When trigonal Nb$_2$W [P$\bar{3}$m1, #164] (ε$_{biax}$ = +0.5% in the (0001) plane) is calculated with LDA, the density of states within about 0.2 eV of the Fermi level is 0.933 states/eV per atom.
In experiments on PtAs2 (Pa-3), the band gap is 0.55 eV. We ran HSE06@PBE on PtAs2 [Pa-3] and found that its theoretical band gap is 0.6 eV.
When rhombohedral Zn$_2$HgMg$_2$Te$_5$ [R3m, #160] (R3m ordered phase, 12% dissimilar pairs) is calculated with PBEsol (remark: doubtful: it includes the strain energy of another functional's geometry), the formation energy is -0.5 eV per atom.
We ran rVV10 on hexagonal GaGe [P6$_3$mc, #186] (using the SnGe cell parameters) and found that its density of states within about 0.2 eV of the Fermi level is 0.888 states/eV per atom.
When HfSnS4 [C2/m] is calculated with rev-vdW-DF2, the volume is 23 Å³ per atom.
We ran CHGNet 0.3.0 (machine-learned potential) on NaRb3H4 [Pmmm] (+1% uniaxial strain along [010]) and found that its energy relative to the unstrained cell is 0.197 meV/atom and its uniaxial stress, positive in tension is 0.250 GPa.
We ran SevenNet-l3i5 (machine-learned potential) on thallium silver titanium fluoride (Tl2AgTiF6) [Fm-3m] and found that its volume is 21 Å³ per atom.
Measurements on Al0.75Ga0.25N (alloy, wurtzite, P63mc) find a band gap of 5.25 eV (film, 300 K, deep-UV photoluminescence). We ran GW (G0W0@PBEsol) on cubic Al$_3$GaN$_4$ [P$\bar{4}$3m, #215] (strained +5.4% in shear between [001] and [110]) and found that its theoretical band gap is 4.5 eV.